SrMg2FeH8 (P-3m1): calculated and measured properties

### Lattice constant a
| source | value | notes |
|---|---|---|
| DFT (PBE) | 4.491 Å | calculated |
| experiment | 4.517 Å | powder X-ray diffraction |

### Lattice constant c
| source | value | notes |
|---|---|---|
| DFT (PBE) | 6.58 Å | calculated |
| experiment | 6.581 Å | powder X-ray diffraction |